Simulation summary

Calculations on ordered CdSn2Se2.5S0.5 (#65) with r²SCAN+rVV10 yield an average volume per atom of 25.4 A^3/atom. Calculations on the Pd-Cu-In compound Pd2CuIn4 (#166) with SevenNet-l3i5 (machine-learned potential) yield an average volume per atom of 21.4 A^3/atom. With SevenNet-0 (machine-learned potential), we obtain for YScCu2O2Te2 (P4mm) an average volume per atom of 18.1 A^3/atom. With SevenNet-0 (machine-learned potential), we obtain for the cesium potassium cadmium phosphide Cs2K2CdP2 (#166) an average volume per atom of 42.5 A^3/atom. Calculations on the V-Mo compound VMo8 (#139) with r²SCAN+SOC yield an average volume per atom of 15.4 A^3/atom. With DFT (PBEsol), we obtain for the Fe-Co-Pt-Ni compound FeCo2Pt5Ni2 (#10) an average volume per atom of 13.0 A^3/atom. Calculations on Hf4Co2Ni2SiGe7 (Cm) with SevenNet-l3i5 (machine-learned potential) yield an average volume per atom of 15.7 A^3/atom. With r2SCAN meta-GGA, we obtain for ScTlGeBr6 (#149) an average volume per atom of 34.6 A^3/atom. With WC, we obtain for the scandium aluminum oxide Sc6Al2O (#225) an average volume per atom of 18.6 A^3/atom. With HSE06 hybrid DFT, we obtain for the strontium cadmium oxide Sr2CdO3 (#164) an average volume per atom of 15.5 A^3/atom. Calculations on Rb3TlTa2S2Br10 (Pmm2) with DFT (PBEsol) yield an average volume per atom of 30.7 A^3/atom. Calculations on L12 Ni3Sn (#221) with CHGNet 0.3.0 (machine-learned potential) yield an average volume per atom of 13.0 A^3/atom. In experiments on Ni3Sn (Pm-3m), the volume is 13.03 Å³/atom (diffraction). With r2SCAN meta-GGA, we obtain for Ba8Mg (I4/mmm) an average volume per atom of 58.8 A^3/atom. With HISS, we obtain for the Ca-Mg-Co-Rh compound Ca2MgCoRh (#15) (remark: doubtful) an average volume per atom of 22.7 A^3/atom. Calculations on CuGa3P2S2 (P-4m2) with PET-OMAD-S (machine-learned potential) yield an average volume per atom of 19.2 A^3/atom. Calculations on ordered In0.6Al0.4P (#119) with SevenNet-0 (machine-learned potential) yield an average volume per atom of 23.9 A^3/atom. Calculations on the Zr-Cu-Ga compound Zr4CuGa (#97) with SevenNet-0 (machine-learned potential) yield an average volume per atom of 20.0 A^3/atom. Calculations on Sc6As5Se (#12) with DFT (PBEsol) yield an average volume per atom of 19.8 A^3/atom. With GAM, we obtain for the lithium lead sulfide Li2Pb2S3 (#12) an average volume per atom of 25.1 A^3/atom. Calculations on the Ti-Mn-Co compound Ti3MnCo4 (#229) with DFT (PBEsol) yield an average volume per atom of 12.2 A^3/atom. With HSE06 hybrid DFT, we obtain for Cs2MoOCl5 (#107) an average volume per atom of 31.8 A^3/atom. Calculations on RuCo2GeSi2 (#99) with DFT (PBEsol) yield an average volume per atom of 11.6 A^3/atom. Calculations on the cobalt palladium copper oxide CoPd2CuO (#123) with r2SCAN meta-GGA (remark: doubtful) yield an average volume per atom of 13.1 A^3/atom. With HSE06 hybrid DFT, we obtain for the zirconium titanium niobium antimonide ZrTiNbSb (#139) an average volume per atom of 19.4 A^3/atom. Calculations on the La-Ir-Ni compound LaIrNi2 (#160) with DFT (PBEsol) yield an average volume per atom of 18.4 A^3/atom. Calculations on the Mo-Al compound MoAl (#129) with DFT-LDA yield an average volume per atom of 14.8 A^3/atom. Calculations on Hf2VCN2 (#156) with DFT (PBEsol) yield an average volume per atom of 10.7 A^3/atom. Calculations on NiAlNO (P4/nmm) with PET-OMAD-S (machine-learned potential) yield an average volume per atom of 10.4 A^3/atom. With r2SCAN meta-GGA, we obtain for ordered Sr0.5Ca0.5Ag3 (#25) an average volume per atom of 22.9 A^3/atom. With PET-OMat-S (machine-learned potential), we obtain for RbVCl6 (C2/m) (remark: doubtful: it relaxed to a cell whose proportions differ from the given one's by over 8%) an average volume per atom of 32.2 A^3/atom. Calculations on ordered Mg0.5Zn0.25Cd0.25S0.75Se0.25 (#38) with MACE-MPA-0 (machine-learned potential) yield an average volume per atom of 24.1 A^3/atom. Calculations on chalcopyrite ZnGeAs2 with MACE-MPA-0 (machine-learned potential) yield an average volume per atom of 23.5 A^3/atom. In experiments on it, the volume is 22.40 Å³/atom (diffraction).